DFT-PBEsol run on CdAl4 intermetallic (R-3m, No. 166), (10-11) surface plane, t_film = 10.0 Å finished: surface energy = 0.88 J/m2
DFT-PBE run on titanium niobium oxide (TiNbO4) (I-4m2, No. 119) finished: net magnetic moment = 0.11 μB/atom
DFT-PBE run on wurtzite boron monophosphide, (10-10) surface plane, t_film = 16.6 Å finished: surface energy = 1.48 J/m2
PET-OMat-S (machine-learned potential) run on SnGeSiN4 (P21/m, No. 11), (100) surface plane, t_film = 14.2 Å finished: surface energy = 1.64 J/m2
DFT-PBEsol run on GeSi2C2Sn (P3m1, No. 156), B incorporated on the C sublattice (site 1 of 4), 1 in every 12 substituted finished: density of states within about 0.4 eV of the Fermi level = 0.101 states/eV per atom
WC run on palladium monosilicide (PdSi) (Pmmn, No. 59), (001) surface plane, t_film = 20.0 Å finished: density of states within about 0.2 eV of the Fermi level = 0.203 states/eV per atom
DFT-HSE06 run on AlAs, (110) film, about 14 Å thick, with Sb for the outermost As finished: theoretical smallest direct gap = 1.651 eV
DFT-r2SCAN run on Cu2O (Pn-3m), (111) surface, 9.8 Å film finished: ionization energy = 4.85 eV; vs experimental value: ionisation energy = 5.78 eV ((111) face, 90 K, 6 eV laser photoemission)
MACE-MPA-0+D3(BJ) (machine-learned potential) run on Y2Bi3SbO8Br2 (I4mm) finished: bulk modulus = 85 GPa
DFT-PBE run on sodium magnesium arsenide (NaMgAs) (P4/nmm, No. 129) finished: lattice constant a = 4.423 Å, lattice constant c = 7.175 Å, density = 2.892 g/cm³, mean distance to the nearest neighbour = 2.799 Å, shortest distance between two atoms = 2.705 Å; vs experimental value: a = 4.422, c = 7.138 Å (diffraction)
DFT-PBE run on AgIn intermetallic (P-6m2, No. 187) finished: density of states within about 0.4 eV of the Fermi level = 0.322 states/eV per atom
GLLB-SC run on baddeleyite-type titania, Zr incorporated on the Ti sublattice, 1 in every 8 substituted finished: theoretical widest gap near the Fermi level = 4.384 eV, theoretical gap between filled and empty levels = 4.384 eV; vs experimental value: undoped TiO2 (anatase, I41/amd): band gap = 3.2 eV (bulk value)
DFT-PBEsol run on CsCl-type rhodium aluminide, (110) surface plane, t_film = 8.5 Å (remark: doubtful: it includes the strain energy of another functional's geometry) finished: surface energy = 2.12 J/m2
DFT-PBEsol run on Ag2Ga2SeS3 (C2, No. 5) finished: highest zone-centre vibration of the computed cell = 344.9 cm⁻¹, energy of mixing from AgGaS2 and AgGaSe2 in the I-42d structure = 3.291 meV/atom
DFT-PBEsol run on dhcp potassium metal (P63/mmc, No. 194), (10-10) surface plane, t_film = 16.3 Å finished: work function = 2.42 eV; vs experimental value: K (bcc, Im-3m): work function = 2.24 eV
MACE-MPA-0 (machine-learned potential) run on Nb2TaCN2 (I4mm, No. 107), P incorporated on the N sublattice (next to 2 Nb and 4 Ta), 1 in every 10 substituted finished: substitution energy = 1.18 eV
DFT-PBEsol run on Co7Al9 intermetallic (Pm-3m, No. 221), neutral Co antisite on the Al site (next to 8 Al and 6 Co), Co-rich case, periodic cell with 32 atoms finished: formation energy = -2.78 eV
rVV10 run on rock-salt zirconium monocarbide (Fm-3m, No. 225), O incorporated on the C sublattice, 1 in every 16 substituted (remark: doubtful: it includes the strain energy of another functional's geometry) finished: substitution energy = -4.72 eV
RPBE run on HfMoC (P3m1), Zr substituting for Hf, 1 in 9 (remark: doubtful: it includes the strain energy of another functional's geometry) finished: substitution energy = 0.12 eV
DFT-PBE run on cobalt monoaluminide (CoAl) (R-3m, No. 166), (10-10) surface plane, t_film = 6.2 Å (remark: doubtful: it includes the strain energy of another functional's geometry) finished: surface energy = 1.50 J/m2
PBE0@PBE run on SiO2 (P6322), Ag substituting for Si, 1 in 12 (remark: doubtful: the cell's symmetry or starting geometry may have kept it from a lower structure) finished: theoretical widest gap near the Fermi level = 4.744 eV, theoretical gap between filled and empty levels = 1.926 eV, largest spin moment on one atom = 0.852 μB; vs experimental value: undoped SiO2 (amorphous, fused silica): band gap = 8.9 eV
DFT-PBE run on indium gallium aluminum antimonide (InGaAlSb3) (Imm2, No. 44) finished: theoretical smallest direct gap = 0.256 eV
DFT-PBEsol run on MgZnO2, (001) film, about 11 Å thick, with Mn for the outermost Zn finished: theoretical band gap = 0.00 eV
DFT-PBE run on ilmenite-type lithium metatantalate, neutral Ta vacancy defect, cell size N_atoms = 40 finished: mean outward shift of the defect site's first shell of neighbours = 0.308 Å, largest shift of a host atom = 0.653 Å
DFT-HSE06 run on antimony tritelluride (Sb2Te3) (R-3m, No. 166), ultrathin sheet, 1 layer thick finished: theoretical band gap = 1.03 eV; vs experimental value: bulk Sb2Te3 (layered quintuple-layer structure, R-3m): band gap = 0.2 eV (scanning tunneling spectroscopy)
DFT-PBE run on B2NP (R3m, No. 160), (11-20) surface plane, t_film = 4.3 Å (remark: doubtful: it includes the strain energy of another functional's geometry) finished: surface energy = 0.92 J/m2
HSE06@PBE run on AuGaGeTe4 (I-4, No. 82) finished: theoretical band gap = 0.80 eV
PBE+D3(BJ) run on SbGaSe2Te (C2/m, No. 12), ultrathin sheet, 2L finished: electron affinity = 4.68 eV
DFT-PBE run on gallium carbide (Ga4C) (R-3m, No. 166), neutral Ga vacancy defect (4-fold site), cell size N_atoms = 30 finished: largest shift of a host atom = 0.424 Å
PBE+D3 run on silver subfluoride (Ag2F) (P-3m1) (remark: doubtful) finished: density of states within about 0.4 eV of the Fermi level = 0.122 states/eV per atom
RPBE run on HfTiO4 (P2/c), (001) surface, 10.3 Å film finished: electron affinity = 3.69 eV
DFT-PBE run on tantalum vanadium nitride (TaVN2) (P-6m2, No. 187), (11-20) surface plane, t_film = 8.6 Å finished: density of states within about 0.2 eV of the Fermi level = 0.654 states/eV per atom